{"formula": "ordered WS1.5Se0.5", "sg": "P3m1, No. 156", "xc": "GFN1-xTB (tight binding)", "shear modulus (Hill average) [GPa]": 38.50, "Young's modulus (Hill average) [GPa]": 95.59, "elastic constant C11 [GPa]": 200.2, "elastic constant C12 [GPa]": 34.04, "elastic constant C13 [GPa]": 13.96}
{"formula": "Ti2N2O", "sg": "Cmc21", "xc": "DFT-PBE", "shear modulus (Hill average) [GPa]": 29.43, "Young's modulus (Hill average) [GPa]": 80.44, "Poisson's ratio (Hill average)": 0.367, "longitudinal speed of sound in a polycrystal [km/s]": 7.093, "transverse speed of sound in a polycrystal [km/s]": 3.253}
{"formula": "zinc-blende CuCl", "sg": "F-43m", "case": "started as R3m", "experiment": "shear modulus 8.9 GPa, Young's modulus 24.8 GPa, Poisson's ratio 0.396 (zincblende, Hill average from single-crystal stiffnesses, ultrasonic pulse), longitudinal speed of sound 3.512 km/s (zincblende, Hill average from single-crystal stiffnesses, ultrasonic pulse)", "xc": "GFN1-xTB (tight binding)", "shear modulus (Hill average) [GPa]": 12.60, "Young's modulus (Hill average) [GPa]": 35.32, "energy relative to the wurtzite structure [meV/atom]": -5.03, "Poisson's ratio (Hill average)": 0.401, "longitudinal speed of sound in a polycrystal [km/s]": 4.410}
{"formula": "BaZrO2", "sg": "R3m, No. 160", "xc": "SevenNet-0 (machine-learned potential)", "shear modulus (Hill average) [GPa]": 21.69, "Young's modulus (Hill average) [GPa]": 60.00, "elastic constant C11 [GPa]": 134.6, "elastic constant C12 [GPa]": 101.7, "elastic constant C13 [GPa]": 50.42, "elastic constant C33 [GPa]": 114.4}
{"formula": "MgY2NiCd", "sg": "Cmmm, No. 65", "xc": "PET-OMat-S (machine-learned potential)", "shear modulus (Hill average) [GPa]": 24.82, "Young's modulus (Hill average) [GPa]": 64.92, "Poisson's ratio (Hill average)": 0.308, "longitudinal speed of sound in a polycrystal [km/s]": 4.111, "transverse speed of sound in a polycrystal [km/s]": 2.166, "elastic Debye temperature [K]": 252.0}
{"formula": "NaNbS2", "sg": "P6_3/mmc, No. 194", "case": "on the lattice of NaNbSe2", "xc": "PET-OMat-S (machine-learned potential)", "shear modulus (Hill average) [GPa]": 28.91, "Young's modulus (Hill average) [GPa]": 70.11, "elastic constant C11 [GPa]": 105.7, "elastic constant C12 [GPa]": 34.04, "elastic constant C13 [GPa]": 5.26, "elastic constant C33 [GPa]": 77.26}
{"formula": "Ag2O", "sg": "P-3m1, No. 164", "case": "on the lattice of Ag2F", "xc": "PET-OMat-S (machine-learned potential)", "shear modulus (Hill average) [GPa]": 21.63, "Young's modulus (Hill average) [GPa]": 57.08, "elastic constant C11 [GPa]": 100.1, "elastic constant C12 [GPa]": 45.64, "elastic constant C13 [GPa]": 27.04, "elastic constant C33 [GPa]": 81.23}
{"formula": "cubic BaSnO3", "case": "started as Pm-3m", "experiment": "shear modulus 99.9 GPa (cubic, ceramic), Young's modulus 244 GPa (ceramic, 298 K, 95% dense), Poisson's ratio 0.221 (polycrystal, 95% dense, ultrasonic pulse-echo)", "xc": "rigid-ion Morse (force field)", "shear modulus (Hill average) [GPa]": 92.23, "Young's modulus (Hill average) [GPa]": 230.7, "elastic constant C11 [GPa]": 267.3, "elastic constant C12 [GPa]": 97.52, "elastic constant C44 [GPa]": 97.49, "Poisson's ratio (Hill average)": 0.251}